{"formula": "OV2", "sg": "P-3m1, no. 164", "xc": "vdW-DF2", "N(E) within ~0.2 eV of EF [states/eV per atom]": 0.812, "avg. Fermi velocity vF [10⁵ m/s]": 2.259}
{"formula": "NbWSiC3", "sg": "P3m1", "case": "-1.6% biaxial strain in the (10-10) plane", "xc": "DFT-r2SCAN", "volume per atom [Å³ per atom]": 12.2}
{"formula": "Mg2O4Si", "sg": "P-3m1, no. 164", "xc": "DFT-r2SCAN", "one-third of the trace of the high-frequency dielectric tensor": 2.710, "directionally averaged long-wavelength refractive index": 1.646, "optical anisotropy Δn (ne − no)": 0.025, "experimental value": "Mg2O4Si (forsterite): refractive index 1.67 (at 589 nm, single value for birefringent crystal); Mg2O4Si (forsterite, Pnma): size of the birefringence 0.035 (at 589 nm, gamma minus alpha)"}
{"formula": "Nb3Rh2Ti", "sg": "P4mm, no. 99", "case": "keeping the Hf3TiRh2 lattice", "xc": "DFT-r2SCAN", "remark": "without LO-TO splitting", "ω_max(Γ) [cm^-1]": 219}
{"formula": "F4PTl", "sg": "C2, no. 5", "xc": "SevenNet-l3i5 (machine-learned potential)", "volume per atom [Å³ per atom]": 21.0}
{"formula": "As6GaIn3Sb2", "sg": "P3m1, no. 156", "xc": "r2SCAN+D4", "calculated Eg [eV]": 0.00}
{"formula": "S2Se4Sn3", "sg": "P-3m1, no. 164", "case": "keeping the Zr3S2Se4 lattice", "xc": "LAK", "calculated Eg [eV]": 1.16}
{"formula": "As2LaNiPd", "sg": "I-4m2, no. 119", "xc": "DFT-HSE06", "N(E) within ~0.2 eV of EF [states/eV per atom]": 0.271}
{"formula": "MgZn5Se4Te2", "sg": "P31m", "xc": "DFT-PBEsol", "remark": "doubtful", "static εr": 10.0}
{"formula": "BLiO4Si", "sg": "I-4, no. 82", "xc": "DFT-HSE06", "volume per atom [Å³ per atom]": 9.5, "experimental value": "volume 9.29 Å³/atom (diffraction)"}
{"formula": "Be2MgP2", "sg": "P-3m1, no. 164", "xc": "GW (G0W0@r2SCAN)", "calculated minimum direct band gap [eV]": 3.753}
{"formula": "rhombohedral BaO3Ti", "case": "10 GPa", "xc": "DFT-HSE06", "calculated minimum direct band gap [eV]": 3.385, "experimental value": "BaO3Ti (P4mm) at ambient pressure: smallest direct gap 3.05 eV (298 K, optical absorption)"}
{"formula": "As2CaN4", "sg": "Cc, no. 9", "xc": "DFT (LDA)", "calculated Eg [eV]": 2.14}
{"formula": "Ba2CuNTi", "sg": "P4/mmm, no. 123", "xc": "HSEsol", "calculated Eg [eV]": 0.00}
{"formula": "Sn2Pb3Si3", "sg": "Amm2", "xc": "DFT (LDA)", "compression modulus [GPa]": 51}
{"formula": "Br3ClCsOV", "sg": "P1, no. 1", "xc": "r2SCAN+rVV10", "volume per atom [Å³ per atom]": 28.9}